DFT results

CdSTe2Zn2 [C222, no. 21], neutral tellurium vacancy, 24-atom host supercell | r²SCAN | average outward displacement of the defect's nearest neighbors -0.152 Å | maximum atomic displacement in the host lattice 0.829 Å
Sb2SeTe2 [C2/m, no. 12] | r²SCAN+D3(BJ) | calculated E_gap 0.18 eV; vs observed: Sb2SeTe2 (R-3m): band gap 0.34 eV (296 K, optical transmission)
MoSiV2 [P42/mmc, no. 131] | r²SCAN | electronic density of states near the Fermi level (within about 0.4 eV) 0.751 states/eV per atom | polycrystalline shear modulus in the Voigt-Reuss-Hill approximation 127.7 GPa | Young's modulus (Voigt–Reuss–Hill average) 322.6 GPa | elastic stiffness constant C11 421.1 GPa | elastic stiffness constant C12 131.0 GPa | elastic stiffness constant C13 128.5 GPa
(0001)-oriented Cu3Pt surface [P63/mmc, no. 194], 4.2 Å thick film | LDA (remark: doubtful: it includes the strain energy of another functional's geometry) | γ_surf 1.87 J/m²
(010)-oriented arsenopyrite-type iridium pernitride surface, 4.9 Å thick film | r²SCAN | workfunction 5.76 eV
SnGe2SSe2 [P3m1], neutral Sn-on-S antisite (next to 3 Ge and 3 Sn), 36-atom cell, from the pure elements | MACE-MPA-0 (machine-learned potential) | ΔEf 1.45 eV
CdHg2MgTe4 [R3m, no. 160] | r²SCAN | electron band mass 0.04 m_0
FeO6Sn2Zn [R3, no. 146] | LDA | electronic density of states near the Fermi level (within about 0.4 eV) 0.401 states/eV per atom | DOS spin polarization near EF -95.87 % | largest on-site spin moment 3.657 Bohr magnetons
AuInSb [P3m1] | r²SCAN | electronic density of states near the Fermi level (within about 0.2 eV) 0.514 states/eV per atom | avg. Fermi velocity vF 10.05 10⁵ m/s
MnSn2Zr6 [P-62m, no. 189] | LDA | electronic density of states near the Fermi level (within about 0.4 eV) 1.055 states/eV per atom
GaInK2S4 [Pc, no. 7] | r²SCAN | calculated density 2.986 g cm⁻³ | nearest-neighbor distance averaged over all atoms 2.512 Å | lattice parameter a 6.466 Å | unit cell dimension b 6.479 Å | c 12.23 Å | lattice angle β of the conventional cell 121.9 degrees
(10-10)-oriented Al3MnSc3Si2 surface [P-62m, no. 189], 5.7 Å thick film | r²SCAN (remark: not the ground state) | calculated E_gap 0.00 eV
Cr2GeS6V [R3, no. 146] | r²SCAN | magnetic moment per atom 0.75 μB per atom
Al8Co3NiRu4 [I4/mmm, no. 139] | r²SCAN-L (remark: doubtful: it includes the strain energy of another functional's geometry) | heat of formation -0.67 eV per atom
Mn3TaTi2 [P4/mmm, no. 123] | PET-OMat-S (machine-learned potential) (remark: without LO-TO splitting) | highest-frequency Γ mode without LO–TO splitting 272 1/cm
cesium hexachlororuthenate (Cs2RuCl6) [Fm-3m, no. 225], (110) slab, 10.7 Å thick film | HSE06 | conduction band minimum below the vacuum level 5.43 eV
Pd4Au4Ag, (100) film, about 8 Å thick (on the ordered crystal's own axes), with Li for the outermost Au | GGA-PBEsol | workfunction 3.66 eV
As3PS4Y8 [R-3m, no. 166], neutral antisite arsenic on the sulfur sublattice (site 1 of 2), pure-element reservoirs, 32-atom supercell | HSE06 (remark: doubtful: it includes the strain energy of another functional's geometry) | ΔEf 0.70 eV
PbSnS2, (10-10) film, about 8 Å thick ({211} on the underlying cubic axes), with Sr for the outermost Pb | GGA-PBEsol | ionisation energy 3.53 eV
NbTe4W [P-3m1, no. 164], neutral niobium vacancy, pure-element reservoirs, 48-atom supercell | rVV10 | ΔEf 2.08 eV
C2N2TaTi3 [R-3m, no. 166], vanadium substitutional on tantalum, sublattice concentration 1/4 | r²SCAN+SOC | electronic density of states near the Fermi level (within about 0.4 eV) 0.379 states/eV per atom
CaIn2O6Sn [R3, no. 146], neutral interstitial hydrogen atom, pure-element reservoirs, 30-atom supercell | r²SCAN | ΔEf 1.21 eV
BaAgF6 [R-3m] | r²SCAN | electronic density of states near the Fermi level (within about 0.2 eV) 0.679 states/eV per atom
MnAl5 [P6322] | r²SCAN | electronic density of states near the Fermi level (within about 0.4 eV) 0.387 states/eV per atom
NbSe6Te2W3 [P3m1, no. 156], bismuth substitutional on tellurium (site 1 of 2), sublattice concentration 1/6 | rVV10 (remark: doubtful: the average over energy may be far from the value at the Fermi level itself, and can even change the other way) | electronic density of states near the Fermi level (within about 0.4 eV) 0.439 states/eV per atom
D019 Ir3W [P63/mmc, no. 194] | r²SCAN+SOC | electronic density of states near the Fermi level (within about 0.4 eV) 0.552 states/eV per atom
Pd2Pt2Sn, (100) thin film, t_film ≈ 9 Å, surface ∥ parent {100}_tet, Ni replacing the outermost Pd | BEEF-vdW | workfunction 5.00 eV
AuAlS2 [P2/c], (010) surface, 7.1 Å film | r²SCAN | conduction band minimum below the vacuum level 3.59 eV
AgMgSr, (100) thin film, thickness ≈ 9 Å, indices referred to the ordered cell, Cu substituted for the outermost Ag | r²SCAN | workfunction 2.94 eV
CoPtZn2 [P4/mmm, no. 123], aluminum substitutional on zinc, sublattice concentration 1/16 | GGA-PBEsol | energy of substitution -1.19 eV
BiLaPd6 [P4/mmm, no. 123], gold substitutional on palladium (next to 4 La and 8 Pd), sublattice concentration 1/24 | GGA-PBEsol | electronic density of states near the Fermi level (within about 0.4 eV) 0.344 states/eV per atom
B4ScY [P6/mmm, no. 191], neutral antisite yttrium on the scandium sublattice, 24-atom host supercell | HSE12s | electronic density of states near the Fermi level (within about 0.4 eV) 0.243 states/eV per atom